DFT results

* Zn4Sn2Te3Se3 [C2/m]: PBEsol calculated band gap 0.0 eV
* Nb₆AlSnC₂ [No. 225]: HSE06 calculated band gap 0.0 eV
* Bi₂SiN₂O₂ [No. 164]: r2SCAN volume 17 Å³ per atom
* Ba₂Al₂O₅ [No. 123], pressurized to 20 GPa: HSE06 (remark: doubtful) hole mass (harmonic mean over directions) 0.940 m_e
* SrCa3Ir2Ag2N2 [Fmmm]: SevenNet-0 (machine-learned potential) (remark: without LO-TO splitting) highest zone-center phonon frequency 881 cm⁻¹
* TiSn₃SSe₇ [No. 156]: optB88-vdW (remark: doubtful: the gap is so narrow that the bands may be crossed or inverted) calculated band gap 0.1 eV
* YCuS₂ [No. 156]: HSE06 mean electron effective mass 0.79 electron masses
* ordered Mg₂Sn₀.₅Si₀.₅O₄ [No. 156]: PBEsol hole mass (harmonic mean over directions) 3.388 m_e
* Ga2Mg5Bi [I4/mmm], -0.8% biaxial strain in the (001) plane: PBEsol volume 21 Å³ per atom
* Mg₄CuGa [No. 97], (110) biaxial strain, ε = +0.8%: HSE06 density of states within about 0.2 eV of the Fermi level 0.309 states/eV per atom
* cubic HfO₂ [No. 225]: r2SCAN (remark: without LO-TO splitting) highest zone-center phonon frequency 601 cm⁻¹ [experiment: HfO2 (P21/c): highest zone-centre phonon = 773 cm⁻¹ (Raman scattering)]
* In₆AlGaPtO₈ [No. 216]: PBEsol calculated smallest direct gap 0.869 eV
* Co2Ni2AlSn [Pmc21]: PET-OMat-S (machine-learned potential) bulk modulus 155 GPa
* Zr₃CrSe₈ [No. 164]: PBEsol+DMFT calculated band gap 0.0 eV
* InNbO4 [C2/c], on the lattice of BiNbO4: HSE06 onset of strong absorption (10 per μm) 4.210 eV, reflectance at 589 nm 14.63 %, refractive index at 589 nm 2.239, extinction coefficient at 589 nm 0.000, refractive index at 193 nm 2.328, extinction coefficient at 193 nm 1.360
* ordered In₀.₂₅Al₀.₇₅Te [No. 186]: r²SCAN+D3(BJ) lattice constant a 4.130 Å, lattice constant c 35.01 Å, density 4.536 g/cm³, mean distance to the nearest neighbour 2.659 Å